Task: estimate the GGA-PBEsol result for antifluorite Li₂Se (Fm3̄m) (-1.6% [001] uniaxial strain).
Answer: compression modulus 36 GPa

Task: estimate the GGA-PBEsol result for Nb (at a pressure of 1.5 GPa).
Answer: lattice parameter a 3.263 Å, mass per unit volume 8.877 g/cm^3, avg. NN distance rNN 2.826 Å, minimum first-shell distance around Nb 2.826 Å, largest Nb–ligand distance in the first coordination shell 2.826 Å and relative volume change -0.787 %
In experiments on Nb (body-centred cubic, Im-3m) at ambient pressure, a = 3.3 Å (300 K, X-ray diffraction). In experiments on Nb (cubic, Im-3m) at ambient pressure, the density is 8.57 g/cm³ (298 K).

Task: estimate the SevenNet-l3i5 (machine-learned potential) result for VNbCN (P3m1).
Answer: frequency of the lowest Γ-point optical mode (negative values denote imaginary frequencies) 167.8 cm⁻¹

Task: estimate the PET-OMAD-S (machine-learned potential) result for cubic BaSnO₃ (at a pressure of 10 GPa).
Answer: mean atomic volume 13.2 Å^3/atom
Experiment gives BaSnO3 (Pm-3m) at ambient pressure a volume of 13.87 Å³/atom (diffraction).

Task: estimate the rev-vdW-DF2 result for CdCl2-type CdBr₂ (under biaxial strain of +2.4% in the (0001) plane, other dimensions fixed).
Answer: avg. NN distance rNN 2.826 Å, minimum first-shell distance around Cd 2.826 Å and largest Cd–ligand distance in the first coordination shell 2.826 Å

Task: estimate the GW (G₀W₀@PBE) result for RbBr (Fm3̄m) (constrained to the RbI lattice).
Answer: computed Eg^dir 6.684 eV
When unstrained RbBr (rocksalt, Fm-3m) is measured, the band gap is 7.4 eV.

Task: estimate the r2SCAN meta-GGA result for VTaSi2 (P-6m2).
Answer: ρλ along the c-axis 11.31 10⁻¹⁶ Ω m²

Task: estimate the RPBE result for VTaNb₂C₄ (I4̄m2) (remark: doubtful: it includes the strain energy of another functional's geometry).
Answer: formation energy per atom -0.55 eV per atom

Task: estimate the PET-OMat-S (machine-learned potential) result for Ti₂RhCu (P4mm).
Answer: formation energy per atom -0.37 eV per atom

Task: estimate the GGA-PBEsol result for Al.
Answer: lattice parameter a 4.018 Å, mass per unit volume 2.762 g/cm^3, avg. NN distance rNN 2.841 Å and Al–neighbour distance averaged over the 12 closest atoms 2.841 Å
When it is measured, a = 4.05 Å (99.5% purity) and the density is 2.7 g/cm³ (cubic, 293 K).

Task: estimate the GGA-PBEsol result for HgBe₂S₃ (P3m1).
Answer: frequency of the lowest Γ-point optical mode (negative values denote imaginary frequencies) 43.60 cm⁻¹

Task: estimate the DFT-LDA result for rock-salt LiCl (Fm-3m) (at 7.5 GPa).
Answer: computed Eg^dir 6.928 eV
Experimentally, LiCl (NaCl structure, Fm-3m) at ambient pressure has a band gap of 9.5 eV (approximate value).

Q: What does optB88-vdW give for B1 SrS (+1.2% [111] uniaxial strain)?
A: The computed VBM–CBM gap is 2.82 eV.
Experiment gives unstrained SrS (Fm-3m) a band gap of 4.32 eV (an indirect gap, at an unstated temperature).

Task: estimate the GW (G₀W₀@PBE) result for diamond cubic Si (Fd-3m) (at 3 GPa).
Answer: computed Eg^dir 3.195 eV
When Si (Fd-3m) at ambient pressure is measured, the smallest direct gap is 3.34 eV (at zone centre).

Task: estimate the GGA-PBEsol result for W2VN3 (P-6m2).
Answer: basal-plane ρλ 7.466 10⁻¹⁶ Ω m², ρλ along the c-axis 7.258 10⁻¹⁶ Ω m², Voigt-Reuss-Hill Poisson ratio ν_VRH 0.260, vL (polycrystal) 7.114 km s⁻¹, polycrystalline shear wave velocity 4.052 km s⁻¹ and Debye temperature from elastic constants 632.4 K

Q: What does GW (G₀W₀@PBEsol) give for zinc blende CdS (F4̄3m)?
A: The computed VBM–CBM gap is 1.87 eV.
When it is measured, the band gap is 2.42 eV (sphalerite, 298 K).